Simulation summary

formula; space group; system; functional; remark; result; observed
V2WTiO8; Pm; -; DFT-PBE; -; "electronic density of states near the Fermi level (within about 0.4 eV) 0.388 states/eV per atom; electron spin polarization in an energy window around EF 69.29 %"; -
Ti3AlGe2; P63/mmc; -; DFT-r2SCAN; doubtful: it includes the strain energy of another functional's geometry; ΔEf -0.33 eV/atom; -
TbNiGe; Pnma, orthorhombic; -; DFT-PBE; -; "lattice parameter along the a axis 6.966 Å; unit-cell edge length b 4.249 Å; c 7.264 Å"; a = 6.95, b = 4.231, c = 7.281 Å (35 K, neutron powder diffraction, on the paper's own axes)
HfVO₄; I4₁md, tetragonal; -; DFT-r2SCAN; doubtful: it includes the strain energy of another functional's geometry; ΔEf -3.20 eV/atom; -
LiC; Immm, orthorhombic; under biaxial strain of -2.25% in the (100) plane; GW (G₀W₀@PBEsol); -; calculated E_gap 5.37 eV; -
PtNi2; Immm; -; MACE-MPA-0 (machine-learned potential); -; ΔEf -0.07 eV/atom; -
CdHgPCl; Pmm2, orthorhombic; under biaxial strain of -1.2% in the (010) plane; DFT-PBE; -; calculated E_gap 0.84 eV; -
HfTi₃O₈; Cmmm, orthorhombic; -; DFT-PBEsol; doubtful; lowest zone-centre optic mode frequency (negative when imaginary) -77.17 cm^-1; -
CaPb₅SnGeO₂; Amm2, orthorhombic; -; DFT (LDA); -; electronic density of states near the Fermi level (within about 0.2 eV) 0.294 states/eV per atom; -
GeSi₃; P3m1, trigonal; under biaxial strain of -3% in the (0001) plane; GFN1-xTB (tight binding); -; "strain energy 24.09 meV atom⁻¹; mean in-plane stress (negative in compression) -5.925 GPa"; -
Zr₂V₂WRe; C2/m, monoclinic; shear strain of +1.5% between the [010] and [100] directions; DFT-r2SCAN; -; electronic density of states near the Fermi level (within about 0.2 eV) 0.754 states/eV per atom; -
aluminium; -; +1% [111] uniaxial strain; DFT-PBE; -; "electronic density of states near the Fermi level (within about 0.2 eV) 0.397 states/eV per atom; average Fermi velocity 15.18 10⁵ m/s; strain energy 0.039 meV atom⁻¹; uniaxial stress σ (positive in tension) 0.641 GPa"; -